{"compound": "K5TeCl3", "space_group": "#189", "method": "LDA", "remark": "doubtful", "unit cell dimension c [Å]": 4.558}
{"compound": "NaH6SeO6F", "space_group": "#146", "method": "SevenNet-0 (machine-learned potential)", "enthalpy of formation [eV per atom]": -1.13}
{"compound": "ordered AgCl0.6I0.4", "space_group": "#71", "system": "+2% biaxial strain in the (001) plane", "method": "PBEsol", "remark": "doubtful", "reciprocal of the direction-averaged inverse hole effective mass [mₑ]": 0.578}
{"compound": "ordered Sc0.8In0.2N", "space_group": "#12", "system": "+2% uniaxial strain along [100]", "method": "PBE", "volume [Å3/atom]": 12.0}
{"compound": "Ni4AgCuSn2", "space_group": "#123", "method": "revTPSS", "computed band gap [eV]": 0.00}
{"compound": "ordered Ge0.25Si0.75O2", "space_group": "#65", "system": "-3% biaxial strain in the (010) plane", "method": "PET-MAD-S 1.6 (machine-learned potential)", "remark": "without LO-TO splitting", "highest optical phonon frequency at Γ [1/cm]": 989}
{"compound": "WO3", "space_group": "Pm-3m", "system": "-1% biaxial strain in the (001) plane", "method": "PBE", "volume [Å3/atom]": 13.5, "experimental value": "unstrained WO3 (P21/c): volume = 13.24 Å³/atom (diffraction)"}
{"compound": "alpha-zinc phosphide", "system": "+2% biaxial strain in the (100) plane", "method": "PBE0@PBE", "computed band gap [eV]": 1.64, "experimental value": "unstrained Zn3P2 (P42/nmc): band gap = 1.5 eV (300 K, direct)"}
{"compound": "Ba3GdInS6", "space_group": "#167", "method": "PBE+U", "highest spin moment of any atom [μB]": 6.870}
{"compound": "CrPCl", "system": "two-dimensional (2D) nanosheet, +3% uniaxial strain in its plane, at right angles to a shortest lattice vector, other dimensions held", "method": "HSEsol", "magnetic moment per atom [μ_B/atom]": 0.67}
{"compound": "hcp Mg", "space_group": "P63/mmc", "method": "LDA", "lowest optical phonon frequency at Γ (imaginary shown as negative) [1/cm]": 136.8}
{"compound": "ordered NiSi0.5Ge0.5", "space_group": "#26", "system": "-0.75% uniaxial strain along [010]", "method": "PBEsol", "DOS within ~0.2 eV of EF [states/eV per atom]": 0.298}